Calculated properties

Crystal	Symmetry	System	lab value	Functional	Remark	Result
CdSb2	No. 96	-	-	r2SCAN+D3(BJ)	-	volume per atom 35 Å3/atom
TiPt2Ga	No. 194	-	-	DFT-PBEsol	-	volume per atom 16 Å3/atom
Sr6Te2S3Se	No. 5	-	-	DFT-r2SCAN	-	lowest ω_opt(Γ) (< 0 if imaginary) 70.84 cm^-1; average high-frequency dielectric constant 4.745; directionally averaged long-wavelength refractive index 2.178
In6N2P2SbAs	No. 1	-	-	DFT-HSE06	-	enthalpy of formation 0.0 eV/atom
NaCaScF6	No. 143	-	-	DD-r2SCANH	-	calculated band-gap energy 12.1 eV
MgZrPbO5	No. 2	-	-	SevenNet-0 (machine-learned potential)	-	volume per atom 13 Å3/atom
ordered Ge0.25Sn0.625Si0.125	No. 35	+1.5% (001) biaxial strain	-	DFT-r2SCAN	-	lattice constant a 4.452 Å; unit cell dimension b 11.28 Å; c-axis length 10.24 Å; ρ_calc 4.953 g/cm3; average nearest-neighbor distance ⟨d_NN⟩ 2.633 Å; minimum first-shell coordination distance d_min of Si 2.639 Å
CaCo2SiP	No. 107	-	-	DFT-PBEsol	-	electrical resistivity at 300 K 19 μΩ-cm
Ga2O3	No. 148	P = 3 GPa	Ga2O3 (C2/m) at ambient pressure: volume = 10.44 Å³/atom (273 K, diffraction)	GFN1-xTB (tight binding)	-	volume per atom 11 Å3/atom
V3C2N	No. 12	-	-	DFT-HSE06	-	volume per atom 9 Å3/atom
AuInTe2	R3m	-	-	DFT-PBEsol	without LO-TO splitting	highest Γ-point phonon frequency 172 cm^-1
Ca2Rh2Hg	Immm	-	-	HISS	-	volume per atom 22 Å3/atom
Al3P2Sb	No. 119	+1% (001) biaxial strain	-	DFT-PBEsol	-	ΔE vs. the undeformed cell 1.497 meV per atom; direction-averaged in-plane stress σ_ip (positive for tension) 1.040 GPa
Ba3Sr4O7	No. 71	ε_[001] = -2.4%, uniaxial	-	DFT-r2SCAN	-	lattice constant a 3.793 Å; unit cell dimension b 5.362 Å; c-axis length 25.83 Å; ρ_calc 5.527 g/cm3; average nearest-neighbor distance ⟨d_NN⟩ 2.598 Å; minimum first-shell coordination distance d_min of Sr 2.508 Å
ordered BiSI0.25Cl0.75	No. 156	-	-	SOGGA	-	electron effective mass m* 0.46 m_e
BaMgZrSe4	No. 125	+2.4% equibiaxial strain in (001), other strain components zero	-	DFT-HSE06	-	calculated direct gap E_g,dir 3.486 eV; ΔE vs. the undeformed cell 5.852 meV per atom; direction-averaged in-plane stress σ_ip (positive for tension) 1.131 GPa
AuGeSb	P213	-	-	BEEF-vdW	-	enthalpy of formation 0.1 eV/atom
Rb4Pd2Se3S	Cm	-	-	DFT-HSE06	doubtful	orientationally averaged effective hole mass (harmonic average) 0.851 m_e
Cs2MgH4	I4/mmm	+1.6% uniaxial strain along [100]	unstrained Cs2MgH4 (Pnma): volume = 23.59 Å³/atom (diffraction)	DFT (LDA)	-	volume per atom 18 Å3/atom
1T-TiSe2	-	ε_[11-20] = +1.2%, uniaxial	unstrained TiSe2 (P-3m1): volume = 21.80 Å³/atom (diffraction)	DFT (LDA)	-	volume per atom 20 Å3/atom
CaMg5As4	P-3m1	-	-	MVS	-	calculated band-gap energy 1.9 eV
MgTiPdIn	No. 216	lattice fixed to that of MgScPdIn	-	rSCAN	-	near-Fermi-level density of states (DOS, window half-width ≈ 0.2 eV) 0.551 states/eV per atom; mean magnitude of the group velocity on the Fermi surface 3.850 10⁵ m/s
NaLi2AcP2	No. 164	-	-	DFT-r2SCAN	-	electron effective mass m* 0.49 m_e
ZnS	No. 156	-	ZnS (F-43m): highest zone-centre phonon = 278 cm⁻¹ (at 16 K, by Raman scattering)	Stillinger-Weber (force field)	without LO-TO splitting	highest Γ-point phonon frequency 474 cm^-1
Hf2PbN	P63/mmc	-	-	DFT-HSE06	-	calculated band-gap energy 0.0 eV
MgYPdAg	No. 216	-	-	DFT (LDA)	-	near-Fermi-level density of states (DOS, window half-width ≈ 0.2 eV) 0.599 states/eV per atom; mean magnitude of the group velocity on the Fermi surface 6.324 10⁵ m/s
Zr3TaNi2	No. 42	-	-	DFT-PBEsol	-	volume per atom 17 Å3/atom
MnAgF6	No. 148	-	-	DFT-r2SCAN	doubtful; without LO-TO splitting	highest Γ-point phonon frequency 599 cm^-1
ordered Ta0.5Nb0.5Ru2Pt	No. 139	-	-	DFT-r2SCAN	-	enthalpy of formation -0.5 eV/atom
epsilon-In2S3	-	+1% (10-10) biaxial strain	unstrained In2S3 (R-3c): a = 6.561, c = 17.57 Å (diffraction); unstrained In2S3 (β, I41/amd): density = 4.613 g/cm³ (single crystal)	DFT-HSE06	-	c-axis length 17.84 Å; ρ_calc 4.840 g/cm3; average nearest-neighbor distance ⟨d_NN⟩ 2.562 Å; minimum first-shell coordination distance d_min of In 2.558 Å; d_max from In to its first coordination shell 2.733 Å; lattice strain perpendicular to the (10-10) planes -0.953 %
Cr7Ir	No. 139	-	-	WC	doubtful: the run may have ended in a false, metastable or unconverged electronic or spin state	near-Fermi-level density of states (DOS, window half-width ≈ 0.2 eV) 1.414 states/eV per atom; largest single-site spin moment (m_max) 0.000 μ_B
Ba2Sb	I4/mmm	-	-	DFT-PBEsol	-	volume per atom 41 Å3/atom